* 2H-WSe2 (P6_3/mmc), at p = 1.5 GPa: GFN1-xTB (tight binding) computed band gap 1.16 eV [measured: WSe2 (layer-type, P63/mmc) at ambient pressure: band gap = 1.2 eV]
* Al3BP4 (P6_3mc): WC computed band gap 0.93 eV
* Mg3AgGa2Al3 (P-62m): vdW-DF3-opt1 computed band gap 0.00 eV
* TiTa2W5 (I4/mmm): mBEEF computed band gap 0.00 eV
* titanite-type CaAlTaO5: r²SCAN computed band gap 4.49 eV
* BeGa2SiN4 (I-42m), on the lattice of BeAl2SiN4: sX-LDA computed band gap 4.44 eV
* Ga4PAs2Sb (R3m): LDA computed band gap 0.00 eV
* InAl2GaAs2Sb2 (Pm), +0.75% biaxial strain in the (010) plane: HISS+SOC computed band gap 0.87 eV
* As2Se3 (P-3m1), biaxially strained by +2.4% in the (0001) plane, cell otherwise fixed: B1WC computed band gap 0.86 eV [measured: unstrained As2Se3 (amorphous): optical gap = 1.76 eV (Tauc plot)]
* CdHgZn2Se4 (I-4): HSE06 computed band gap 1.36 eV
* Rb2SCl4I2 (I4/mmm): TASK computed band gap 1.46 eV
* Mo2Cr3Fe (R-3m), at p = 4 GPa: HSE06 computed band gap 0.00 eV
* Cl (R-3m): B3LYP computed band gap 3.86 eV
* ZrAgIn2 (P4/mmm): LDA computed band gap 0.00 eV
* LiInSeS (I212121): r2SCAN+rVV10 computed band gap 2.38 eV
* Sc2TeSe (P-6m2), +1.5% [0001] uniaxial strain: HSEsol computed band gap 0.00 eV
* Cu4Si2S4TeSe (Cm): PBEsol+D3 computed band gap 0.53 eV
* CsFeF6 (R-3m): HSE06 (remark: doubtful) computed band gap 4.10 eV
* chalcopyrite AgAlSe2 (I-42d): TASK computed band gap 2.78 eV [measured: band gap = 2.55 eV]
* Cs2SrZn2Se3S (Cm): DD-r2SCANH computed band gap 3.62 eV
* Lu2BiAsO8 (C2), (001) biaxial strain, ε = +2.4%: HSE06 (remark: doubtful: the cells may differ in a second way, such as a distortion that only some of them made, so their differences needn't come from the stated change) computed band gap 3.01 eV
* NaTl2TaO4 (Cm): TPSSh computed band gap 3.61 eV
* HgPb3S4 (P-43m): TPSS computed band gap 0.20 eV
* double perovskite Ba2LuSbO6: optB88-vdW computed band gap 3.35 eV